{"compound": "HfZnO3", "space_group": "R-3", "method": "DD-RSH-CAM", "calculated band gap [eV]": 7.11}
{"compound": "HgCu2GeTe2SSe", "space_group": "Cm", "system": "+1.2% uniaxial strain along [001]", "method": "HSE06", "E(ε) − E(0) [meV per atom]": 0.756, "uniaxial stress (tension positive) [GPa]": 0.810}
{"compound": "IrRu2Ti3", "space_group": "P4/mmm", "method": "PBEsol", "lowest zone-centre optic mode frequency (negative when imaginary) [cm^-1]": 100.6, "300 K lattice-scattering resistivity in the basal plane [μΩ-cm]": 32.45, "c-axis electron-phonon resistivity at 300 K [μΩ-cm]": 49.83, "total EPC strength λ": 0.555, "electron mean free path at 300 K [nm]": 4.242}
{"compound": "Cs2GeP2", "space_group": "Ibam", "system": "-3.6% biaxial strain in the (100) plane", "method": "HSE06", "unit-cell parameter a [angstrom]": 7.838, "b-axis length [angstrom]": 13.83, "lattice constant c [angstrom]": 6.171, "D_calc [g/cc]": 3.976, "average nearest-neighbor distance [angstrom]": 2.791, "minimum distance from Ge to its nearest neighbors [angstrom]": 2.339}
{"compound": "SnHf2S5Te", "space_group": "P1", "method": "r2SCAN+D3(BJ)", "calculated band gap [eV]": 0.57}
{"compound": "CsCl-type ruthenium monosilicide", "space_group": "Pm-3m", "system": "-3.6% uniaxial strain along [111], other dimensions held", "method": "r2SCAN", "average nearest-neighbor distance [angstrom]": 2.432, "minimum distance from Si to its nearest neighbors [angstrom]": 2.432, "longest Si–neighbour distance in the first coordination sphere [angstrom]": 2.513}
{"compound": "ZrCaN2", "space_group": "R-3m", "method": "TM", "calculated band gap [eV]": 0.48}
{"compound": "Al3GaN4", "space_group": "Amm2", "method": "GLLB-SC", "calculated minimum vertical band gap [eV]": 5.283, "observed": "Al3GaN4 (alloy, P63mc): band gap 5.2 eV (film, doped, 295 K, photoluminescence)"}
{"compound": "FePTe", "space_group": "P2_1/c", "system": "on the lattice of FeAsTe", "method": "HSE06", "average nearest-neighbor distance [angstrom]": 2.354, "mean distance d_avg of the 3 nearest atoms from the P site [angstrom]": 2.281}
{"compound": "ZrSnPtS6", "space_group": "Cm", "method": "LDA", "electron effective mass [m_e]": 0.97}
{"compound": "LiRh2Zr", "space_group": "P4/mmm", "method": "PBEsol", "cell volume per atom [Å3/atom]": 14.6}
{"compound": "AuPd3", "space_group": "I4/mmm", "system": "-2.25% biaxial strain in the (100) plane", "method": "r2SCAN", "lowest zone-centre optic mode frequency (negative when imaginary) [cm^-1]": 127.5}
{"compound": "SnCdSe2", "space_group": "P4/mmm", "method": "PBEsol+D3(BJ)", "cell volume per atom [Å3/atom]": 23.3}
{"compound": "Y2Sc", "space_group": "Cmcm", "method": "HSE06", "cell volume per atom [Å3/atom]": 30.8}
{"compound": "SrAg4Sb2", "space_group": "R-3m", "system": "on the lattice of Ag4SrAs2", "method": "r2SCAN", "average nearest-neighbor distance [angstrom]": 2.814, "mean distance d_avg of the 4 nearest atoms from the Sb site [angstrom]": 2.741}
{"compound": "alpha-tin monoselenide", "space_group": "Pnma", "method": "r2SCAN+rVV10", "unit-cell parameter a [angstrom]": 11.58, "b-axis length [angstrom]": 4.126, "lattice constant c [angstrom]": 4.571, "D_calc [g/cc]": 6.014, "average nearest-neighbor distance [angstrom]": 2.753, "minimum distance from Se to its nearest neighbors [angstrom]": 2.753, "observed": "a = 11.53 Å (low-temperature orthorhombic, Pnma setting, powder XRD, on the paper's own axes), density 6.18 g/cm³ (orthorhombic)"}